Computed values

- Ta₂Ni₂AlIn (space group P-4m2), lattice parameters set to Ta₂Pt₂AlIn values: HISS calculated E_gap 0.38 eV
- Ruddlesden–Popper Sr₄Ti₃O₁₀, [110], [001] shear strain component = +4.5%: r2SCAN meta-GGA calculated E_gap 2.25 eV [experiment: Sr4Ti3O10 (I4/mmm): band gap = 3.39 eV (film, 49.3 nm, in the basal plane, ellipsometry and reflectivity)]
- Ca₂YSe₃ (space group P-3m1): HSE06 hybrid DFT calculated E_gap 0.00 eV
- V₂MoO₈ (space group Cmm2), +2% biaxial strain parallel to (010): GW (G0W0 from r²SCAN) calculated E_gap 2.13 eV
- C₄H₄O₂ (space group P2₁): DFT-LDA calculated E_gap 3.46 eV
- MgSnF6 (space group P4/mmm), P4/mmm order with 67% unlike pairs: HSEsol calculated E_gap 5.22 eV
- Na2H4AlO4Cl (space group P4/nmm): AM05 calculated E_gap 4.67 eV
- Al₂Y₃ (space group P4/mmm), under 6 GPa pressure: HSE06 hybrid DFT calculated E_gap 0.00 eV
- MgIr₂Si₂ (space group Pmmn): HSE06 hybrid DFT calculated E_gap 0.00 eV
- LaAlSiO₅ (space group C2/c): DFT (PBEsol) calculated E_gap 4.94 eV
- C2Cl4N3P (space group Cmcm), at 1 GPa: TASK calculated E_gap 4.47 eV
- wolframite InTaO4 (space group P2/c): LC-ωPBE calculated E_gap 10.65 eV
- Cd₂Be₂SeTe₃ (space group P3m1): B1WC calculated E_gap 1.64 eV
- HfSn7B4N4 (space group Cm): r2SCAN meta-GGA calculated E_gap 0.00 eV
- RbCaVI₂Cl₄ (space group C2), ↑↓↑↓ spin stacking of (110) planes: DFT (PBEsol) (remark: doubtful: the gap is so narrow that the bands may be crossed or inverted) calculated E_gap 0.11 eV
- Ga₄Al₃In₃P₄Sb₆ (space group Cm), under 3 GPa pressure: DFT (PBEsol) (remark: doubtful: the gap is so narrow that the bands may be crossed or inverted) calculated E_gap 0.03 eV
- CaLaIrZn (space group Amm2), -2.25% axial strain in the [001] direction: DFT (PBEsol) calculated E_gap 0.00 eV
- In2AlBN4 (space group P-6m2): HSE06 hybrid DFT (remark: doubtful) calculated E_gap 0.71 eV
- zirconium(IV) telluride (ZrTe₂) (space group R-3m): vdW-DF-cx calculated E_gap 0.00 eV
- Nb3AlN2 (space group P63/mmc), -3% biaxial strain in the (0001) plane, other dimensions held: HSE06 hybrid DFT calculated E_gap 0.00 eV
- C₁₂H₆Se₆ (space group C2/c), under 2 GPa pressure: HSE06+D3(BJ) (remark: doubtful: the cell isn't fully relaxed) calculated E_gap 1.45 eV
- cubic SrNbO₃: HSE06 hybrid DFT calculated E_gap 0.00 eV
- cubic caesium lead chloride (space group Pm-3m), +2% axial strain in the [110] direction: GLLB-SC calculated E_gap 3.53 eV
- NbMo₂Ru₃ (space group P-6m2): r2SCAN meta-GGA calculated E_gap 0.00 eV